Calculated properties

With SevenNet-l3i5 (machine-learned potential), we obtain for CuIn2Al3O8 (space group Cm) (-0.8% biaxial strain in the (001) plane) an E(ε) − E(0) of 1.043 meV/atom and an average in-plane stress (tensile positive) of -1.834 GPa.
Calculations on GeSb2S4 (space group R3m) with PET-MAD-S 1.6 (machine-learned potential) (remark: doubtful: it includes the strain energy of another functional's geometry) yield a total energy with respect to the I-4m2 structure of -55.59 meV/atom.
Calculations on Co2Ni3Si10 (space group I4/mmm) with MACE-MPA-0 (machine-learned potential) yield a C44 of 85.30 GPa, a polycrystalline Poisson's ratio ν (Hill average) of 0.347, a polycrystalline P-wave velocity of 7.490 km s⁻¹, a transverse acoustic velocity v_T in polycrystalline form of 3.624 km s⁻¹ and a θ_D^el of 513.0 K.
Calculations on trigonal ZrSiC2 (space group P3m1) with GW (G0W0@PBE) yield a computed bandgap energy of 1.13 eV.
With GGA-PBE, we obtain for Pd2Ni2SiGe3 (space group Pm) (-3% biaxial strain in the (001) plane, other dimensions held) a DOS within ~0.2 eV of E_F of 0.324 states/eV per atom, an E(ε) − E(0) of 29.27 meV/atom and an average in-plane stress (tensile positive) of -10.89 GPa.
Calculations on rhombohedral Li4AuInSn2 (space group R-3m) with GGA-PBEsol yield a ΔH_f of -0.40 eV atom⁻¹.
With r2SCAN meta-GGA, we obtain for cubic MgNi3Mn4O12 (space group Im-3) a largest local spin magnetic moment μ_spin of 2.770 μB.
Calculations on rhombohedral Zn2SnSiO6 (space group R3) (+2.4% biaxial strain in (0001), no Poisson relaxation) with GGA-PBEsol yield a nearest-neighbor distance averaged over all atoms of 1.897 Å, a shortest O nearest-neighbour distance of 1.801 Å and a longest O bond length in the first coordination shell of 2.078 Å.
With GGA-PBEsol, we obtain for monoclinic Sr5Cr5Si6 (space group Cm) an average Cr-site bond length (first coordination sphere) of 2.465 Å.
Calculations on rhombohedral ordered Mg0.5Zn0.5Te (space group R3m) with PET-OMAD-S (machine-learned potential) yield an incompressibility of 40 GPa.
With LAK, we obtain for rhombohedral CoCu3 (space group R-3m) a net spin moment of 0.48 μB/atom.
Calculations on cubic perovskite cesium germanium tribromide with GGA-PBE yield a computed minimum direct band gap of 0.743 eV.
With GGA-PBE, we obtain for Ir2Se3 (space group Pbcn) (remark: doubtful: the gap is so narrow that the bands may be crossed or inverted) a computed bandgap energy of 0.11 eV.
With GLLB-SC, we obtain for monoclinic ordered GeS0.25Se0.75 (space group Pm) a computed bandgap energy of 1.43 eV. In experiments on GeS0.25Se0.75 (alloy, Pnma), the band gap is 1.27 eV (nanostructure, diffuse reflectance).
Calculations on Co4NiGe (space group P-6m2) with LAK yield a DOS within ~0.2 eV of E_F of 0.888 states/eV per atom, a near-E_F spin polarization of -60.85 % and a largest local spin magnetic moment μ_spin of 1.982 μB.
With PBE0, we obtain for 4H-silicon (space group P63/mmc) (+3% isotropic strain within the (11-20) plane) a computed minimum direct band gap of 2.458 eV. Measurements on unstrained Si (Fd-3m) find a smallest direct gap of 3.4 eV (298 K, at Γ).
Calculations on Cs2ScTlCl6 (space group Fm-3m) (+1.6% biaxial strain in the (001) plane) with GGA-PBEsol yield a density of 3.602 g/cc, a nearest-neighbor distance averaged over all atoms of 2.811 Å, a shortest Sc nearest-neighbour distance of 2.462 Å, a longest Sc bond length in the first coordination shell of 2.488 Å and a strain component in the direction normal to (001) of -0.475 %.
Calculations on rhombohedral CePbSc2O6 (space group R32) with SevenNet-0 (machine-learned potential) yield a ΔH_f of -2.96 eV atom⁻¹.
Calculations on hexagonal Ti4CoAlN2 (space group P-6m2) (+1.5% strain applied along the [0001] axis) with WC yield a mean atomic volume of 12.3 A^3/atom.
Calculations on Sn3GeO8 (space group C2/m) with GGA-PBE yield an average electron effective mass of 0.19 m₀.
With rVV10, we obtain for cubic MgAg2 (space group Fd-3m) a DOS within ~0.2 eV of E_F of 0.389 states/eV per atom, a polycrystalline shear modulus in the Voigt-Reuss-Hill approximation of 21.24 GPa, a Young's modulus E in the Hill approximation of 57.91 GPa, a C11 of 87.93 GPa, a C12 of 61.70 GPa and a C44 of 29.35 GPa.
Calculations on orthorhombic Ba8Bi2AsP (space group Amm2) with AM05 yield a ΔH_f of -0.86 eV atom⁻¹.
Calculations on orthorhombic ordered InP0.4As0.6 (space group Imm2) (+0.75% isotropic strain within the (010) plane) with r2SCAN meta-GGA yield a longest In bond length in the first coordination shell of 2.649 Å and a strain component in the direction normal to (010) of -0.492 %.
With rev-vdW-DF2, we obtain for gamma-copper(I) bromide (+3% isotropic strain within the (001) plane) (remark: without LO-TO splitting) a highest phonon wavenumber at q = 0 (without LO–TO splitting) of 130 cm⁻¹. In experiments on unstrained CuBr (F-43m), the highest zone-centre phonon is 135 cm⁻¹ (77 K, inelastic neutron scattering).